Simulation summary

Formula, Space group, System, Theory, Remark, Result, experiment
SrCaTeO5, "P1, no. 1", -, PET-OMat-S (machine-learned potential), -, bulk modulus 86 GPa, -
FePd2Cu, "I4/mmm, no. 139", spin spiral with a rotation angle of 90°, DFT-HSE06, -, net moment 0.00 μB/atom, -
PbZrN2, "R-3m, no. 166", -, DFT-PBEsol, -, calculated smallest direct gap 1.108 eV, -
YBi, "Pm-3m, no. 221", -, MS2, -, density of states within about 0.2 eV of the Fermi level 1.064 states/eV per atom, -
Li2PbF6, "R3, no. 146", -, PBEsol+D3, -, volume 12.3 Å³/atom, -
Ti2FeIr2PdZn2, "P-4m2, no. 115", -, PET-OMat-S (machine-learned potential), -, bulk modulus 191 GPa, -
Pb2V3O8, "C2/m, no. 12", -, DFT-r2SCAN, -, mean distance from the V site to its 6 nearest neighbours 1.948 Å, -
PdHCl6, "C2/m, no. 12", -, r²SCAN+D3(BJ), -, volume 21.3 Å³/atom, -
Mn2IrCo2PdGa2, P4mm, -, PBEsol+DMFT, -, largest lasting moment of a d shell in the paramagnet 3.765 μB; largest instantaneous moment of a d shell 3.889 μB, -
ZnMnPd6, P4/mmm, -, MACE-MPA-0 (machine-learned potential), -, volume 15.2 Å³/atom, -
PbCu3InS4, "Ama2, no. 40", -, PET-OMat-S (machine-learned potential), -, volume 20.7 Å³/atom, -
ZrRh6Al, P4/mmm, +2% biaxial strain in the (001) plane, BLYP, -, calculated band gap 0.00 eV, -
Mo4MnGaSe8, "F-43m, no. 216", (111)-plane biaxial strain: -1%, CHGNet 0.3.0 (machine-learned potential), -, "energy relative to the unstrained cell 1.421 meV/atom; mean in-plane stress, positive in tension -1.040 GPa", -
Ga4NP3, "P3m1, no. 156", +1% axial strain in the [1-100] direction, DFT-r2SCAN, -, mean transverse strain -0.255 %, -
Sc3P2Bi, "P63/mmc, no. 194", -4.5% axial strain in the [0001] direction, DFT-PBEsol, -, volume 20.2 Å³/atom, -
Nb2Mo5, C2/m, -, DFT-PBEsol, without LO-TO splitting, top optical phonon 266 cm-1, -
MgZnGeSiAs4, "I-4, no. 82", +1.2% axial strain in the [110] direction, DFT-HSE06, -, calculated band gap 1.66 eV, -
Ta5Al, "C2/m, no. 12", -, DFT-r2SCAN, -, density of states within about 0.2 eV of the Fermi level 0.733 states/eV per atom; shear modulus (Hill average) 63.16 GPa; Young's modulus (Hill average) 170.4 GPa; Poisson's ratio (Hill average) 0.349; longitudinal speed of sound in a polycrystal 4.329 km/s; transverse speed of sound in a polycrystal 2.086 km/s, -
CuSbSe, "Pmn21, no. 31", -, DFT-r2SCAN, -, lattice constant a 3.843 Å; lattice constant b 5.267 Å; lattice constant c 6.338 Å; density 6.841 g/cm³; mean distance to the nearest neighbour 2.569 Å, -
cubic NO2, Im-3, -, TASK, -, onset of strong absorption (10 per μm) 4.667 eV; reflectance at 589 nm 8.937 %; refractive index at 589 nm 1.853; extinction coefficient at 589 nm 0.000; refractive index at 193 nm 0.470; extinction coefficient at 193 nm 1.531, -
In4NPAs2, P3m1, -, PET-OMAD-S (machine-learned potential), -, shear modulus (Hill average) 27.18 GPa; Young's modulus (Hill average) 71.55 GPa; elastic constant C11 99.73 GPa; elastic constant C12 48.00 GPa; elastic constant C13 40.95 GPa; elastic constant C33 127.0 GPa, -
IrSiP, "Pmn21, no. 31", "ε_biax = +1.5% in the (010) plane, all other strains zero", DFT-r2SCAN, -, mean distance to the nearest neighbour 2.340 Å; shortest distance from Si to its first shell of neighbours 2.317 Å; longest distance from Si to its first shell of neighbours 2.480 Å, -
CoNiAl2, Pmma, "+2% biaxial strain in the (010) plane, other dimensions held", EAM (force field), -, "energy relative to the unstrained cell 10.87 meV/atom; mean in-plane stress, positive in tension 7.514 GPa", -
Ti2Au2AlGa, P-4m2, -, DFT-HSE06, -, energy of formation -0.44 eV/atom, -
α-Zn3P2, -, pressure: 10 GPa, DFT-PBEsol, -, volume 16.1 Å³/atom, Zn3P2 (P42/nmc) at ambient pressure: volume = 18.59 Å³/atom (diffraction)
ilmenite CdSnO3, R-3, +1.2% uniaxial strain along [1-100], DFT-PBEsol, doubtful, hole mass (harmonic mean over directions) 2.739 m_e, -
MnPd, "P4/mmm, no. 123", -, OFR2, not the ground state, net moment 2.23 μB/atom, -
Zn7CuO8, "P4/mmm, no. 123", (110)-plane biaxial strain: -1%, DFT-PBEsol, -, net moment 0.03 μB/atom, -
Rb2CaMgSb2, "P-4m2, no. 115", "+1% [001] uniaxial strain, lateral dimensions fixed", DFT-HSE06, -, "calculated smallest direct gap 1.774 eV; energy relative to the unstrained cell 0.318 meV/atom; uniaxial stress, positive in tension 0.286 GPa", -
Na2CaSiSe4, "I-42m, no. 121", -, DFT-r2SCAN, -, calculated band gap 2.80 eV, -
wolframite-type NiMoO4, -, parallel spins, DFT-r2SCAN, -, net moment 0.33 μB/atom, -
CaZnSe2, "I-42d, no. 122", -, WC, -, lowest optical phonon at the zone centre (negative if imaginary) 45.94 cm⁻¹, -